Compound	Symmetry	Case	Theory	Remark	Calculated direct band gap [eV]	measured
alpha-cristobalite-like carbon dioxide	-	biaxial ε_∥ = -2.4%, (001) plane	PBEsol+D3	-	6.817	-
titanium(IV) oxide(B)	-	-	r2SCAN0	-	5.794	TiO2 (anatase, I41/amd): smallest direct gap = 3.98 eV (experiment quoted from earlier work)
SnSiC2	P3m1	fixed PbSiC2 cell	DFT (LDA)	-	1.672	-
LiNbO3-type magnesium metasilicate	-	-	GW (G0W0 from PBE)	-	8.294	MgSiO3 (enstatite, Pbca): band gap = 8.8 eV (300 K, normal-incidence specular reflectance)
ScIn2AlO6	R3	-	DFT-r2SCAN	-	3.370	-
SbNbO4	Pnna	-	HSE06@PBE	-	4.014	SbNbO4 (Pna21): band gap = 3.1 eV (powder)
YInGa2O6	R3	-	DFT-PBEsol	-	2.643	-
Li2TaNbO6	R-3	-	DFT-PBEsol	-	2.910	-
CaPbHfTiO6	Pm	pressurized to 6 GPa	DFT-HSE06	doubtful: the cells may differ in a second way, such as a distortion that only some of them made, so their differences needn't come from the stated change	4.296	-
In5S5Cl	P21/m	+1.5% biaxial strain in the (001) plane	HSE06@PBE	-	1.993	-
CuAu-ordered Ga2PAs	P-4m2	under uniaxial strain of +0.5% in the [001] direction	mBJ	-	2.100	GaP0.5As0.5 (alloy, F-43m): smallest direct gap = 2.04 eV (polycrystal, 1e+17 carriers per cm³, 300 K, electroreflectance)
Bi3GaSe3Te3	-	nanosheet, fixed Bi3SbSe3Te3 cell	DFT-HSE06	-	1.399	-
hexagonal boron nitride	-	under uniaxial strain of -0.8% in the [11-20] direction	rev-vdW-DF2	-	3.540	BN (hexagonal (layered), P63/mmc): smallest direct gap = 6.42 eV (film, 300 K, photocurrent excitation spectroscopy)
Bi3AsO7	P-1	-	HSE06@PBE	-	3.398	-
RbThCuS3	Cmcm	-	DFT-HSE06	-	3.039	-
ZrSSe	P3m1	-	PBE+D3(BJ)	-	1.206	-
WMoO6	P4/n	under uniaxial strain of -1.5% in the [100] direction	HSE06@PBE	-	2.379	-
Li6NBr3	Fm-3m	-	PBE0	-	4.287	-
YAlO3	Imma	-	GLLB-SC	-	7.766	-
cubic lead(II) zirconate	-	pressurized to 4 GPa	HSE06@PBE	-	3.495	-
wurtzite zinc monosulfide	P63mc	-	HSE06@PBE	-	3.474	band gap = 3.87 eV
Mg4GeSiO8	F-43m	fixed Mg4SnSiO8 cell	PBE0	-	5.994	-
InGa3Al2N6	P3m1	-	HSE06@PBE	-	2.159	-
orthorhombic lanthanum indium oxide	Pnma	under uniaxial strain of -1.5% in the [010] direction	HSE06@PBE	-	4.088	-